DFT results

compound & symmetry & system & functional & atomic volume [Å3/atom] & lab value \\
\hline
MgCdSe$_{2}$ & Cm, No. 8 & - & DFT (PBEsol) & 27.2 & - \\
HgBr$_{2}$ & Cmc2$_{1}$, No. 36 & at 3 GPa & SevenNet-l3i5+D3(BJ) (machine-learned potential) & 26.7 & HgBr2 (Cmc21) at ambient pressure: volume 32.73 Å³/atom (diffraction) \\
Hf$_{2}$TiWC$_{4}$ & C2/m, No. 12 & - & DFT (PBEsol) & 11.1 & - \\
H$_{2}$V$_{2}$O$_{5}$ & C2/m, No. 12 & +2.4% biaxial strain in the (001) plane & DFT (PBEsol) & 9.5 & - \\
Ba$_{2}$IrPtSe$_{6}$ & Fm$\bar{3}$m, No. 225 & at 2 GPa & PET-MAD-S 1.6 (machine-learned potential) & 25.3 & - \\
Hg3Zn3Se5Te & P3m1 & - & DFT (LDA) & 25.5 & - \\
RhAu8 & I4/mmm & -3% uniaxial strain along [001] & SOGGA & 16.3 & - \\
Rh$_{3}$Co$_{4}$Ag & Pmm2, No. 25 & - & DFT (PBEsol) & 12.5 & - \\